compound	symmetry	functional	r2SCAN Eg w/ SOC [eV]	measured
C14H14N4O3S	No. 4	r2SCAN + spin-orbit coupling	2.84	-
TiGeF6	No. 225	r2SCAN + spin-orbit coupling	2.90	-
Pb2SnSe3	No. 71	r2SCAN + spin-orbit coupling	0.18	Pb2SnSe3 (alloy, Fm-3m): band gap = 0.1 eV (film, doped, 2 K, infrared Landau-level magneto-spectroscopy)
Rb2NiSb2	Cmcm	r2SCAN + spin-orbit coupling	0.41	-
Li2SiOS2	Cmc21	r2SCAN + spin-orbit coupling	4.14	-
Ge3Te2Se	C2/m	r2SCAN + spin-orbit coupling	0.06	-
BaCeAg2Br8	P-1	r2SCAN + spin-orbit coupling	0.29	-
C3H8N2O6Zn	No. 19	r2SCAN + spin-orbit coupling	4.81	-
Na2HgGeS4	I-4	r2SCAN + spin-orbit coupling	2.36	-
MgI2 (magnesium diiodide)	No. 166	r2SCAN + spin-orbit coupling	3.52	-
Li7AsN4	P42/nmc	r2SCAN + spin-orbit coupling	3.42	-
K2PtH6	Fm-3m	r2SCAN + spin-orbit coupling	4.19	-